First-principles data

ThCr2Si2-type LaIr2Si2
functional: PET-OMAD-S (machine-learned potential)
cell volume per atom: 17.3 Å3/atom
experiment: volume = 17.18 Å³/atom (diffraction)

rock-salt SnAs [Fm-3m], at 4.5 GPa
functional: PBEsol
electronic mean free path at T = 300 K: 16.32 nm

tetragonal ScInAl2N4 [P4mm, tetragonal]
functional: PBEsol
theoretical minimum direct energy gap: 0.712 eV

rhombohedral Li3Zn2 [R-3m, rhombohedral]
functional: PBEsol
ρλ product along [001]: 15.34 10⁻¹⁶ Ω m²

orthorhombic VMoN2 [Pmm2, orthorhombic]
functional: PBE
remark: doubtful: it includes the strain energy of another functional's geometry
heat of formation: -0.73 eV per atom

TiZrC2 [I41/amd], on the lattice of HfZrC2
functional: LDA
density of states N(E) averaged over approximately E_F ± 0.2 eV: 0.163 states/eV per atom

tetragonal TaHfN [P4/nmm, tetragonal]
functional: r2SCAN
heat of formation: -0.81 eV per atom

cubic Hg4TeS3 [P-43m, cubic]
functional: PBE
theoretical VBM–CBM gap: 0.00 eV

BN [F-43m], -3% uniaxial strain along [110]
functional: PET-OMat-S (machine-learned potential)
strain energy: 15.77 meV/atom
σ (uniaxial, tension positive): -28.80 GPa

beta-Li3Sb
functional: PBEsol
bulk elastic modulus: 34 GPa

BeTe [F-43m]
functional: MS2
theoretical VBM–CBM gap: 2.31 eV
experiment: band gap = 2.7 eV (zincblende)

B2 CsCl
functional: LDA
bulk elastic modulus: 25 GPa
experiment: bulk modulus = 18.27 GPa (cesium chloride, single crystal, from stiffness constants)

matlockite-type BaFCl [P4/nmm, tetragonal]
functional: AM05
electron band mass: 0.56 m_e

Zn3HgTe4 [P-43m]
functional: PBE
ΔH_mix relative to ZnTe (F-43m) and HgTe (F-43m): 11.01 meV/atom

NaCl-type HfB
functional: BLYP
density of states N(E) averaged over approximately E_F ± 0.2 eV: 0.579 states/eV per atom
average Fermi velocity: 6.607 10⁵ m/s

cubic GaAs, external pressure of 1.5 GPa
functional: PBEsol
bulk elastic modulus: 77 GPa
experiment: GaAs (zincblende, F-43m) at ambient pressure: bulk modulus = 75.5 GPa (300 K)